Calculations on an ultrathin sheet of GeSb₂Te₄ with DFT (PBE) yield a m_e* of 0.09 m₀.
Calculations on HfSe₈Ti₂Zr (space group Pmm2) with PW91 yield a total magnetic moment per atom of 0.08 μB per atom.
With MACE-MPA-0+D3(BJ) (machine-learned potential), we obtain for wurtzite MgTe (space group P63mc) (-4.5% biaxial strain in the (0001) plane) a cell volume per atom of 31.3 A^3/atom. In the lab, unstrained MgTe (P63mc) shows a volume of 33.00 Å³/atom (diffraction).
Calculations on B₃Ga₂N₄P (space group R3m) with PET-MAD-S 1.6 (machine-learned potential) (remark: doubtful: it includes the strain energy of another functional's geometry) yield an E_f of -0.59 eV/atom.
With DFT (PBEsol), we obtain for NaMnO2 (space group P-1) (-3% biaxial strain in the (001) plane, other dimensions held) an avg. NN distance r_NN of 1.983 Å, a minimum distance from Na to its nearest neighbors of 2.277 Å and a distance from Na to its farthest first-shell neighbor of 2.366 Å.
Calculations on C₅Ge₃Hf₂Si₆ (space group P3m1) with DFT-LDA (remark: doubtful: it includes the strain energy of another functional's geometry) yield an E_f of 0.04 eV/atom.
Calculations on monoclinic ZrO2 (space group P21/c) with DFT (PBEsol) yield a lattice parameter along the a axis of 5.131 Å, a lattice constant b of 5.215 Å, a cell parameter along the c axis of 5.297 Å, a crystal density of 5.856 g/cm^3, an avg. NN distance r_NN of 2.084 Å and a conventional unit cell angle β of 99.58 °. In the lab, it shows a = 5.147, b = 5.204, c = 5.313 Å (X-ray powder diffraction, on the paper's own axes) and a density of 5.73 g/cm³ (monoclinic).
With HSEsol, we obtain for S₅Sn₃Zn₂ (space group I4/mmm) a theoretical energy gap of 0.00 eV.
With DFT (PBEsol), we obtain for Hf₃O₈W (space group C2/m) (in the WTi₃O₈ lattice) a theoretical energy gap of 0.00 eV.
With PET-MAD-S 1.6 (machine-learned potential), we obtain for MgS₂SeZn₂ (space group P3m1) (at a pressure of 4 GPa) a cell volume per atom of 20.5 A^3/atom.
Calculations on BaO₆PbTi₂ (space group I4mm) (+1% (110) biaxial strain) with DFT (PBE) yield a static k value of 40.1.
Calculations on AlCSiTa (space group R3m) with DFT (PBE) yield a cell volume per atom of 13.3 A^3/atom.
With DFT (PBEsol), we obtain for GeNa₆Se (space group P6̄m2) an E_f of -0.35 eV/atom.
With r2SCAN0, we obtain for CaH₈Mg₃ (space group Immm) a theoretical direct band gap of 5.646 eV.
Calculations on zinc-blende PbSe with GW (G0W0 from PBE) yield a theoretical direct band gap of 1.597 eV. Measurements on PbSe (rocksalt, Fm-3m) find a smallest direct gap of 0.29 eV (300 K, direct).
With PBE+U, we obtain for CoCsMo₂O₈ (space group P1̄) a cell volume per atom of 19.3 A^3/atom.
With DFT (PBE), we obtain for CuS₂Zn (space group P4̄m2) (+1% (110) biaxial strain) a perpendicular strain ε_⊥ along the (110) normal of -1.417 %.
Calculations on CrO₆PbSr₂ (space group Fm3̄m) with DFT (PBEsol) yield a total magnetic moment per atom of 0.20 μB per atom.
With DFT (r2SCAN), we obtain for LiTlZn₂ (space group I4/mmm) a theoretical energy gap of 0.00 eV.
Calculations on Sn3Ge2 (space group P4/mbm) with DFT (PBE) yield a frequency of the lowest Γ-point optical mode (negative values denote imaginary frequencies) of 28.19 cm^-1.
Calculations on IrCo3GeSi3 (space group Pm) with SevenNet-0 (machine-learned potential) yield a frequency of the lowest Γ-point optical mode (negative values denote imaginary frequencies) of 103.2 cm^-1.
Calculations on Ge₂O₈SiZr (space group C2) (ε_biax = +3% in the (001) plane, all other strains zero) with DFT (PBE) yield a strain energy of 2.509 meV per atom and a mean in-plane stress σ_∥ (positive = tensile) of 0.769 GPa.
Calculations on α-AlF₃ (space group R3̄c) (+2.25% [11̄00]/[112̄0] shear strain) with GLLB-SC yield a theoretical energy gap of 13.49 eV. In experiments on unstrained AlF3 (R-3c), the band gap is 11.0 eV (approximate value).
Calculations on GeLi₂O₃ (space group Cmc2₁) (-2.4% (001) biaxial strain) with rigid-ion Morse (force field) yield a strain energy of 5.100 meV per atom and a mean in-plane stress σ_∥ (positive = tensile) of -3.331 GPa.
With DFT (PBEsol), we obtain for Cd5Zn2O7 (space group C2/m) an E_f of -1.12 eV/atom.
Calculations on AlAsBN (space group P6̄m2) with r2SCAN+D3(BJ) yield a cell volume per atom of 16.8 A^3/atom.
Calculations on spinel In₂MnO₄ (ε_biax = +1.5% in the (001) plane, all other strains zero) with AM05+U yield a theoretical energy gap of 1.02 eV.
With DFT-LDA, we obtain for In2Ga3Al3N8 (space group Pm) (Pm order with 67% unlike pairs) (remark: doubtful: it includes the strain energy of another functional's geometry) an E − E(Pm order, 60% unlike pairs) of -1.076 meV per atom.
Calculations on Hf2GeSiO8 (space group Cmmm) with DFT (PBE) yield a theoretical direct band gap of 1.517 eV.
With GFN1-xTB (tight binding), we obtain for AlB₅N₆ (space group P6̄2m) (under uniaxial strain of +3% in the [11̄00] direction) (remark: doubtful: the result may have an error that comes from the set-up or the analysis) a hole conductivity effective mass (directional harmonic mean) of 4.389 m₀.
With MACE-MPA-0 (machine-learned potential), we obtain for Co₅Ru₃ (space group Pmm2) (+1.5% (010) biaxial strain) a strain energy of 7.334 meV per atom and a mean in-plane stress σ_∥ (positive = tensile) of 6.253 GPa.
With HSEsol, we obtain for α-quartz SiO2 (space group P3221) (-4.5% biaxial strain in the (0001) plane, other dimensions held) a theoretical energy gap of 7.86 eV. In the lab, unstrained SiO2 (quartz, P3121) shows a band gap of 9.0 eV (approximate).